Computed values

- Lu2Ti2O5Se2 (space group I4/mmm): r2SCAN meta-GGA average volume per atom 15.4 Å3/atom
- Ca₄Ni₁₁FeO₁₆ (space group P1̄, triclinic): r2SCAN+U average volume per atom 10.2 Å3/atom
- Ac₂TiO₅ (space group Pna2₁, orthorhombic): r2SCAN meta-GGA average volume per atom 16.8 Å3/atom
- CaO (space group P6₃/mmc, hexagonal): r2SCAN meta-GGA average volume per atom 13.8 Å3/atom [measured: CaO (Fm-3m): volume = 13.94 Å³/atom (298 K, diffraction)]